We ran HSE06 hybrid DFT on trigonal Pr2O3 (P-3m1) (uniaxial strain ∥ [0001]: +0.5%) and found that its magnetization M is 0.80 μ_B/atom.
When CuBiTe2 (R-3m) is calculated with r2SCAN meta-GGA, the formation energy from the elements is -0.06 eV per atom. Measurements on CuBiTe2 (phase not stated) find a formation enthalpy of -61.3 kJ/mol (298 K, EMF).
When tetragonal CdTeMoO6 (P-421m) (-1% (001) biaxial strain) is calculated with HSE06@PBE, the calculated bandgap is 4.51 eV. When unstrained CdTeMoO6 (tetragonal, P-421m) is measured, the band gap is 3.59 eV.
We ran TPSS on hexagonal Ca7La (P-6m2) (-1% (0001) biaxial strain) and found that its D(E) averaged from about 0.2 eV below to about 0.2 eV above E_F is 1.498 states/eV per atom.
When orthorhombic RuNiGe2 (Pmc21) (+1.2% (001) biaxial strain) is calculated with LAK, the D(E) averaged from about 0.2 eV below to about 0.2 eV above E_F is 0.219 states/eV per atom.
When hexagonal Zn2Al2O5 (P63/mmc) (-2% (10-10) biaxial strain) is calculated with GGA-PBEsol, the average volume per atom is 10.0 Å^3/atom.
We ran DFT-LDA on hexagonal MoSnS4 (P-6m2) and found that its formation energy from the elements is -0.56 eV per atom.
We ran PBE+D3(BJ) on rhombohedral ordered In0.5Ga0.5S (R3m) (remark: without LO-TO splitting) and found that its highest Γ-point phonon frequency is 322 cm^-1.
When Cu2GaAlSe4 (I-4) is calculated with WC (remark: doubtful: it includes the strain energy of another functional's geometry), the formation energy from the elements is -0.54 eV per atom.
We ran PBE+D3(BJ) on trigonal PtS2 (P-3m1) and found that its average volume per atom is 17.2 Å^3/atom. When it is measured, the volume is 18.26 Å³/atom (diffraction).
We ran GGA-PBEsol on CrSb2 (Pnn2) (-2.4% uniaxial strain along [010]) and found that its D(E) averaged from about 0.4 eV below to about 0.4 eV above E_F is 0.374 states/eV per atom, its largest atomic spin magnetic moment is 2.434 μ_B, its elastic strain energy is 5.820 meV per atom and its tension-positive uniaxial stress is -3.521 GPa. Experimentally, unstrained CrSb2 (phase not stated) has an ordered moment of 1.94 μB (for Cr, 4 K, neutron diffraction).
We ran MACE-MPA-0 (machine-learned potential) on trigonal ordered Cd0.5Hg0.5Se0.5Te0.5 (P3m1) and found that its G_H is 12.70 GPa, its VRH Young's modulus is 34.10 GPa, its elastic modulus C11 is 55.51 GPa, its elastic modulus C12 is 31.54 GPa, its elastic modulus C13 is 22.87 GPa and its elastic modulus C33 is 59.57 GPa.